Computed values

Within LDA, 1:2 ordered perovskite Ta₂MgBa₃O₉ is found to have an average volume per atom of 13.1 A^3/atom. In the lab, it shows a volume of 13.65 Å³/atom (diffraction).

Within vdW-DF-cx, Pb₂RbCl₅ (P2₁/c) is found to have an average volume per atom of 27.6 A^3/atom.

In₂Zn₃S₆ (P3m1) (r2SCAN+rVV10 optimized structure) was studied in r2SCAN0, where its calculated minimum vertical gap between the valence and conduction bands equals 1.57 eV. In experiments on In2Zn3S6 (P3m1), the band gap is 2.8 eV (optical absorption).

Within PBE0, manganocolumbite (Nb₂MnO₆) is found to have a calculated minimum vertical gap between the valence and conduction bands of 4.65 eV.

Within r2SCAN, L21 MnRh₂Ge is found to have a lattice parameter a of 6.046 Å. As measured, it has a = 6.03 Å (L2_1 Heusler).

Within HSE06, Fe₅Y₃O₁₂ (Ia3̄d) (remark: of the electrons alone, at long wavelengths) is found to have a refractive index (RI) of 2.14 and a n_max − n_min of 0.000. Experiment gives it a refractive index of 2.22 (single crystal, at 1153 nm).

Within vdW-DF-cx, Ba5(BO3)3F (Pnma) is found to have a calculated bandgap of 4.28 eV. Experiment gives it an optical gap of 5.3 eV (orthorhombic, Sr5(BO3)3F type, single crystal, 300 K, optical absorption).

Within PBE+D3, melilite-type MgCa₂Si₂O₇ is found to have a static relative permittivity of 11.5. Measurements on it find a static permittivity of 7.97 (along c, two-terminal capacitance at 1 MHz).

Al₃SrLiN₄ (P1̄) was studied in SCAN, where its lattice parameter a equals 5.825 Å, its lattice parameter b equals 7.457 Å, its lattice parameter c equals 9.895 Å, its lattice angle α equals 83.64 deg, its β angle equals 76.83 deg and its γ equals 79.59 deg.

Within r2SCANh, CuCd(SeO3)2 (P21/c) is found to have a calculated minimum vertical gap between the valence and conduction bands of 3.25 eV.

CsAg5Te3 (P42/mnm) (on the r2SCAN+rVV10 structure) was studied in LC-ωPBE, where its calculated minimum vertical gap between the valence and conduction bands equals 4.47 eV.

SnAu₂K₂S₄ (P1̄) was studied in r2SCAN0, where its calculated minimum vertical gap between the valence and conduction bands equals 4.02 eV.